{"compound": "orthorhombic Sc₃MnO₆", "space_group": "Cmc2₁", "method": "PBE+U", "E_form [eV/atom]": -3.4}
{"compound": "cubic CsO₄Cl", "space_group": "F4̄3m", "system": "-1% strain applied along the [110] axis", "method": "PBE+D3(BJ)", "remark": "doubtful", "directionally averaged hole effective mass (harmonic mean) [mₑ]": 4.185}
{"compound": "monoclinic CuZr", "space_group": "Cm", "system": "(001) plane strained biaxially by +0.5%", "method": "EAM (force field)", "remark": "doubtful: it relaxed to a cell whose proportions differ from the given one's by over 8%", "strain energy [meV/atom]": 0.665, "average in-plane normal stress (+ tensile, − compressive) [GPa]": 1.210}
{"compound": "tetragonal Ba₂YBiO₆", "space_group": "P4/mmm", "method": "MACE-MPA-0+D3(BJ) (machine-learned potential)", "frequency of the lowest Γ-point optical mode (negative values denote imaginary frequencies) [cm⁻¹]": -103.5}
{"compound": "ScNb3Al12", "space_group": "P4mm", "method": "PBEsol", "remark": "doubtful: it includes the strain energy of another functional's geometry", "E_form [eV/atom]": -0.4}
{"compound": "rhombohedral SnZn₄S₅", "space_group": "R3m", "method": "PET-OMat-S (machine-learned potential)", "remark": "without LO-TO splitting", "maximum zone-center phonon frequency (no LO-TO splitting) [cm⁻¹]": 343}
{"compound": "beta-platinum diiodide", "system": "shear strain of +4.5% between the [100] and [010] directions", "method": "rev-vdW-DF2", "strain energy [meV/atom]": 3.724, "stress in shear [GPa]": 0.829}
{"compound": "tetragonal LaSc₂S₄Cl", "space_group": "P4/mmm", "method": "PBEsol", "elastic stiffness coefficient c13 [GPa]": 38.26, "elastic stiffness coefficient c33 [GPa]": 77.18, "elastic stiffness coefficient c44 [GPa]": 7.30, "ν_VRH": 0.376, "longitudinal wave speed cL in a polycrystal [km s⁻¹]": 5.251, "transverse wave speed cT in a polycrystalline solid [km s⁻¹]": 2.340}
{"compound": "copper iodide (CuI)", "system": "atomically thin sheet, uniaxial strain εyy = -3%, y in-plane and ⊥ shortest lattice vector", "method": "HSEsol", "calculated direct gap Eg,dir [eV]": 3.284}
{"compound": "CdZnSSe", "space_group": "P3m1", "system": "+0.75% biaxial strain in the (0001) plane", "method": "TASK", "calculated direct gap Eg,dir [eV]": 2.311, "measured": "Cd0.5Zn0.5S0.5Se0.5 (wurtzite, P63mc): band gap 2.43 eV (film, 300 K, optical transmission)"}
{"compound": "cuprite (copper(I) oxide)", "system": "+4.5% strain applied along the [110] axis", "method": "PBEsol", "frequency of the lowest Γ-point optical mode (negative values denote imaginary frequencies) [cm⁻¹]": 59.31}
{"compound": "hcp hafnium", "space_group": "P6₃/mmc", "system": "(101̄0) plane strained biaxially by -1.5%", "method": "PBE", "frequency of the lowest Γ-point optical mode (negative values denote imaginary frequencies) [cm⁻¹]": 80.69}
{"compound": "orthorhombic CdHgPCl", "space_group": "Pmm2", "system": "(010) plane strained biaxially by -2.4%", "method": "PBEsol+D3", "electron effective mass m* [mₑ]": 0.16}
{"compound": "monoclinic gallium(III) oxide", "method": "PBEsol", "volume [Å^3/atom]": 11, "measured": "volume 10.44 Å³/atom (273 K, diffraction)"}
{"compound": "hexagonal vanadium mononitride (VN)", "space_group": "P6₃/mmc", "system": "at a pressure of 9 GPa", "method": "BLYP", "remark": "doubtful", "average band velocity magnitude at EF [10⁵ m/s]": 2.207}
{"compound": "monoclinic VW₄Ge₃Si₇", "space_group": "Cm", "system": "(100) plane strained biaxially by -3.6%", "method": "PBEsol", "a-axis length [Å]": 20.14, "unit cell dimension b [Å]": 4.389, "cell parameter along the c axis [Å]": 4.400, "density [g cm⁻³]": 10.31, "mean nearest-neighbor separation [Å]": 2.529, "shortest W nearest-neighbour distance [Å]": 2.531}
{"compound": "tetragonal Pb₂AlTaO₆", "space_group": "P4/mmm", "method": "MACE-MPA-0 (machine-learned potential)", "bulk modulus K [GPa]": 170}
{"compound": "SnSiO4", "space_group": "I-4m2", "method": "rigid-ion Morse (force field)", "bulk modulus K [GPa]": 206}
{"compound": "rhombohedral NaAgCl₂", "space_group": "R3̄m", "method": "LAK", "electron effective mass m* [mₑ]": 0.39}
{"compound": "cubic HfO2", "space_group": "Fm-3m", "method": "PBE", "calculated direct gap Eg,dir [eV]": 3.990, "measured": "HfO2 (monoclinic, P21/c): smallest direct gap 5.61 eV (powder, 300 K, diffuse reflectance)"}
{"compound": "tetragonal Co₃Ni₂Si₁₀", "space_group": "I4/mmm", "method": "PET-OMat-S (machine-learned potential)", "volume [Å^3/atom]": 13}
{"compound": "orthorhombic KLaZr₂O₆", "space_group": "Amm2", "method": "MACE-MPA-0 (machine-learned potential)", "frequency of the lowest Γ-point optical mode (negative values denote imaginary frequencies) [cm⁻¹]": -35.03}
{"compound": "InTeCl", "space_group": "P63mc", "method": "r2SCAN+rVV10", "volume [Å^3/atom]": 31}
{"compound": "tetragonal K₂CdH₂Br₂", "space_group": "P4/mmm", "method": "PBE+D3", "directionally averaged hole effective mass (harmonic mean) [mₑ]": 0.501}